{"compound": "trigonal RuNiCuAl3", "space_group": "P3m1", "method": "MACE-MPA-0 (machine-learned potential)", "formation enthalpy [eV per atom]": -0.54}
{"compound": "hexagonal RuSi (ruthenium monosilicide)", "space_group": "P6_3/mmc", "system": "at 4.5 GPa", "method": "PBE", "mean atomic volume [Å^3/atom]": 14.0}
{"compound": "tetragonal AlTaO4 (aluminum orthotantalate)", "space_group": "I4_1/a", "method": "PBE", "E − E(P-4m2) [meV per atom]": -152.5}
{"compound": "monoclinic TeMo3O12", "space_group": "Pm", "method": "r²SCAN+rVV10", "mean atomic volume [Å^3/atom]": 12.1}
{"compound": "trigonal Hf2NbN3", "space_group": "P-3m1", "method": "PET-OMAD-S (machine-learned potential)", "mean atomic volume [Å^3/atom]": 11.1}
{"compound": "trigonal ordered Sn0.875Si0.125", "space_group": "P3m1", "system": "+0.75% biaxial strain in the (0001) plane", "method": "SCAN", "calculated band gap [eV]": 0.00}
{"compound": "rhombohedral Ta3Co8Al", "space_group": "R3m", "method": "PET-OMat-S (machine-learned potential)", "mean atomic volume [Å^3/atom]": 12.4}
{"compound": "orthorhombic Ba2In2O5 (barium indium oxide)", "space_group": "Ima2", "system": "+0.5% uniaxial strain along [001]", "method": "MACE-MPA-0+D3(BJ) (machine-learned potential)", "mean atomic volume [Å^3/atom]": 17.5, "expt.": "unstrained Ba2In2O5 (Ima2): volume 16.97 Å³/atom (diffraction)"}
{"compound": "cubic Sc2MgTl", "space_group": "Fm-3m", "method": "PBEsol", "remark": "without LO-TO splitting", "ω_max(Γ) [1/cm]": 251}
{"compound": "hexagonal InS (indium(II) sulfide)", "space_group": "P6_3mc", "method": "PBE", "⟨vF⟩ [10⁵ m/s]": 4.140}
{"compound": "Co2Pd3Si10", "space_group": "I4/mmm", "system": "on the lattice of Co2Ni3Si10", "method": "PBEsol", "avg. NN distance rNN [angstrom]": 2.287, "Pd-site bond length averaged over the 8 nearest neighbours [angstrom]": 2.362}
{"compound": "tetragonal hafnium(IV) oxide", "method": "PBEsol", "stiffness matrix element C33 [GPa]": 321.6, "stiffness matrix element C44 [GPa]": 24.29, "Poisson's ratio from the Hill-averaged bulk and shear moduli": 0.345, "expt.": "HfO2 (phase not stated): Poisson's ratio 0.25 (bulk value)"}
{"compound": "monoclinic Cu2As2O7 (copper diarsenate)", "space_group": "C2", "system": "-1% biaxial strain in the (100) plane", "method": "SevenNet-l3i5 (machine-learned potential)", "remark": "not the ground state", "mean atomic volume [Å^3/atom]": 13.0, "expt.": "unstrained Cu2As2O7 (C2/c): volume 12.40 Å³/atom (293 K, diffraction)"}
{"compound": "monoclinic TaPO5", "space_group": "C2/c", "method": "HSE06", "calculated band gap [eV]": 5.19}
{"compound": "WMoAl10", "space_group": "P312", "system": "at 16 GPa", "method": "MS2", "density of states within about 0.4 eV of the Fermi energy [states/eV per atom]": 0.159}
{"compound": "rhombohedral Sb2Se2Te", "space_group": "R-3m", "system": "-1% biaxial strain in the (0001) plane", "method": "LDA", "remark": "doubtful: the gap is so narrow that the bands may be crossed or inverted", "calculated band gap [eV]": 0.09}